Computed values

Calculations on rhombohedral perovskite potassium metaniobate (+1% uniaxial strain along [0001], other dimensions held) with HSE06@PBE yield a theoretical lowest direct bandgap of 4.901 eV.
With GW (G0W0@PBEsol), we obtain for rock salt lead monoselenide (Fm-3m, #225) (+4.5% uniaxial strain along [001], other dimensions held) a theoretical lowest direct bandgap of 0.677 eV. In the lab, unstrained PbSe (rocksalt, Fm-3m) shows a smallest direct gap of 0.29 eV (300 K).
Calculations on iron diarsenide (FeAs2) (Pnnm, #58) (-1.5% uniaxial strain along [100]) with GW (G0W0@PBEsol) yield a theoretical lowest direct bandgap of 0.663 eV.
With DFT-r2SCAN, we obtain for ZrO2 (P42/nmc) (+3% biaxial strain in the (001) plane) a theoretical lowest direct bandgap of 4.114 eV. In the lab, ZrO2 (tetragonal, P42/nmc) shows a smallest direct gap of 5.87 eV (film, nanostructure, 5 nm layers in Al2O3 nanolaminate, Al2O3 absorption subtracted, optical transmission and reflection).
With HSE06@PBE, we obtain for antifluorite Na2Se (Fm-3m) (at 2 GPa) a theoretical lowest direct bandgap of 3.184 eV.
With r2SCANh, we obtain for Ga2AlBN4 (P-42m, #111) (+0.75% biaxial strain in the (001) plane) a theoretical lowest direct bandgap of 4.106 eV.
Calculations on CaBe2P2 (P-3m1, #164) with HSE06@PBE yield a theoretical lowest direct bandgap of 2.349 eV.
With HSE06+D3(BJ), we obtain for β-trisilicon tetranitride (P6_3/m, #176) (started as P63/m) a theoretical lowest direct bandgap of 6.004 eV. When Si3N4 (cubic spinel, Fd-3m) is measured, the band gap is 4.8 eV (powder, soft X-ray absorption and emission spectroscopy).
With GW (G0W0@PBE), we obtain for cubic K2SiF6 (Fm-3m) a theoretical lowest direct bandgap of 11.96 eV. Experiment gives it an optical gap of 9.6 eV (powder, 7.3 K, exciton peak in synchrotron VUV luminescence excitation spectrum).
Calculations on rock salt burnt lime with GW (G0W0@LDA) yield a theoretical lowest direct bandgap of 6.599 eV. Experiment gives it a smallest direct gap of 6.88 eV (NaCl structure, 2 K, at X).
With HSE06@PBE, we obtain for Ca2AsI (R-3m, #166) a theoretical lowest direct bandgap of 2.639 eV.
Calculations on antifluorite dipotassium monosulfide (+3% uniaxial strain along [111], other dimensions held) with HSE06@PBE yield a theoretical lowest direct bandgap of 3.435 eV.
Calculations on ordered Ge0.25Si0.75 (P3m1, #156) with HSE06@PBE yield a theoretical lowest direct bandgap of 1.316 eV.
With DFT-PBEsol, we obtain for scheelite-type barium molybdate(VI) (I4_1/a, #88) (at 6 GPa) a theoretical lowest direct bandgap of 4.018 eV. Experimentally, BaMoO4 (scheelite, I41/a) at ambient pressure has an optical gap of 4.5 eV (powder, ball-milled 5 h at 500 rpm, crystallite size 24 nm, UV-Vis absorption).
With PBE0@PBE, we obtain for AgNCO (R3m, #160) (on the lattice of NaNCO) a theoretical lowest direct bandgap of 4.122 eV.
With HSE06@PBE, we obtain for thallium fluorosilicate (Tl2SiF6) (Fm-3m, #225) a theoretical lowest direct bandgap of 6.039 eV.
With PBE+D3, we obtain for greenockite (cadmium monosulfide) (at 6 GPa) a theoretical lowest direct bandgap of 1.404 eV. Measurements on CdS (P63mc) at ambient pressure find a band gap of 2.41 eV.
Calculations on rock salt calcium monosulfide (+1.5% biaxial strain in the (001) plane) with GW (G0W0@PBE) yield a theoretical lowest direct bandgap of 4.993 eV. Experimentally, unstrained CaS (Fm-3m) has a smallest direct gap of 5.3 eV.
With AM05, we obtain for cubic boron antimonide a theoretical lowest direct bandgap of 2.706 eV.
Calculations on AlH3 (R-3c) (-0.75% biaxial strain in the (0001) plane) with GW (G0W0@PBE) yield a theoretical lowest direct bandgap of 4.710 eV. Experimentally, unstrained AlH3 (R-3c) has an optical gap of 3.72 eV (powder, UV-vis diffuse reflectance absorption edge).
With WC, we obtain for aluminium arsenide (AlAs) (F-43m, #216) (on the lattice of AlP) a theoretical lowest direct bandgap of 2.773 eV. When unstrained AlAs (F-43m) is measured, the smallest direct gap is 2.9 eV (300 K).
With non-SCC DFTB (tight binding), we obtain for c-boron nitride (-2% uniaxial strain along [110]) a theoretical lowest direct bandgap of 8.556 eV. As measured, BN (hexagonal (h-BN), P63/mmc) has a smallest direct gap of 6.4 eV (film, 300 K, photocurrent spectroscopy).
With WC, we obtain for Ga2AlP2As (I-4m2, #119) a theoretical lowest direct bandgap of 1.324 eV.
With DFT (LDA), we obtain for InGaAlP3 (P3m1, #156) (+1.6% uniaxial strain along [0001]) a theoretical lowest direct bandgap of 1.072 eV.